How well do first-principles methods describe Tl2CdSnSe4 (I-42m)?

Lattice constant c
- calculated, optB86b-vdW: 6.912 Å
- calculated, LDA: 6.724 Å
- calculated, BEEF-vdW: 7.071 Å
- calculated, PBE+D3: 6.883 Å
- calculated, HSE06: 6.951 Å
- calculated, rev-vdW-DF2: 6.923 Å
- calculated, vdW-DF2: 7.247 Å
- calculated, PBE0: 6.946 Å
- calculated, optB88-vdW: 6.972 Å
- calculated, r2SCAN: 6.934 Å
- calculated, PBE: 6.994 Å
- calculated, SCAN: 6.908 Å
- calculated, PBEsol: 6.821 Å
- calculated, HSEsol: 6.836 Å
- expt.: 6.857 Å (polycrystal, powder X-ray diffraction)
- expt.: 6.857 Å (X-ray diffraction)

Density
- calculated, r2SCAN+rVV10: 7.12 g/cm³
- calculated, HSEsol: 7.25 g/cm³
- calculated, r2SCAN: 6.87 g/cm³
- expt.: 7.144 g/cm³ (α, tetragonal, calculated from X-ray lattice parameters)

Band gap
- calculated, QSGW with the vertex, on the r2SCAN+rVV10 structure: 1.69 eV
- calculated, LC-ωPBE, on the r2SCAN+rVV10 structure: 5.06 eV
- calculated, r2SCAN: 1.05 eV
- calculated, G0W0 from PBE, on the r2SCAN+rVV10 structure: 1.37 eV
- calculated, DD-RSH-CAM with spin-orbit coupling, on the r2SCAN+rVV10 structure: 1.01 eV
- calculated, HSE06: 1.11 eV
- calculated, LDA: 0.20 eV
- calculated, optB88-vdW: 0.71 eV
- calculated, mBJ, on the r2SCAN+rVV10 structure: 1.22 eV
- calculated, an optimally tuned hybrid with spin-orbit coupling, on the r2SCAN+rVV10 structure: 1.06 eV
- calculated, PBE: 0.76 eV
- calculated, RPBE: 1.04 eV
- calculated, HSEsol: 0.96 eV
- calculated, PBEsol: 0.39 eV
- expt.: 1.32 eV (300 K, optical absorption)
- expt.: 1.39 eV (optical)

Lattice constant a
- calculated, PBE: 8.261 Å
- calculated, LDA: 7.848 Å
- calculated, r2SCAN0: 8.149 Å
- calculated, MS2: 8.068 Å
- calculated, HSE06: 8.202 Å
- calculated, OFR2: 8.016 Å
- calculated, PBE0: 8.192 Å
- calculated, BEEF-vdW: 8.343 Å
- calculated, PBE+D3: 8.013 Å
- calculated, r2SCAN: 8.161 Å
- calculated, SCAN: 8.129 Å
- calculated, PBEsol: 7.973 Å
- calculated, r2SCAN+rVV10: 8.045 Å
- calculated, AM05: 8.075 Å
- expt.: 8.048 Å (X-ray diffraction)
- expt.: 8.049 Å (polycrystal, powder X-ray diffraction)